First-principles data

Q: What does WC give for LuTiN2 [#166] (same cell size and shape as YTiN2)?
A: The DOS within ~0.2 eV of E_F is 0.368 states/eV per atom and the average Fermi velocity is 5.260 10⁵ m/s.

Task: estimate the HSE06 result for Y4PAsBi2 [P2/m].
Answer: DOS within ~0.2 eV of E_F 0.107 states/eV per atom

Q: What does LDA give for La2AuSi3 [#187]?
A: The DOS within ~0.2 eV of E_F is 0.587 states/eV per atom.

Task: estimate the PBEsol result for Ni4PtAl5 [P4/mmm].
Answer: DOS within ~0.2 eV of E_F 0.403 states/eV per atom, G_VRH 63.96 GPa, E_VRH 171.4 GPa, single-crystal elastic constant C11 208.9 GPa, single-crystal elastic constant C12 158.4 GPa and single-crystal elastic constant C13 163.4 GPa
When Ni4PtAl5 (alloy, Pm-3m) is measured, the Young's modulus is 184 GPa (scanning acoustic microscopy and depth-sensing indentation).

Task: estimate the LDA result for Rh2PdSb [#139].
Answer: DOS within ~0.2 eV of E_F 0.965 states/eV per atom and average Fermi velocity 3.224 10⁵ m/s

Task: estimate the HSE06 result for Mo2Ru [#164].
Answer: DOS within ~0.2 eV of E_F 0.840 states/eV per atom

Task: estimate the PBEsol+SOC result for gamma′-TiNi3.
Answer: DOS within ~0.2 eV of E_F 0.508 states/eV per atom

Q: What does PBEsol give for MgYAu2Zn2 [P-3m1]?
A: The DOS within ~0.2 eV of E_F is 0.452 states/eV per atom, the G_VRH is 34.99 GPa, the E_VRH is 93.37 GPa, the single-crystal elastic constant C11 is 177.9 GPa, the single-crystal elastic constant C12 is 95.45 GPa and the single-crystal elastic constant C13 is 56.92 GPa.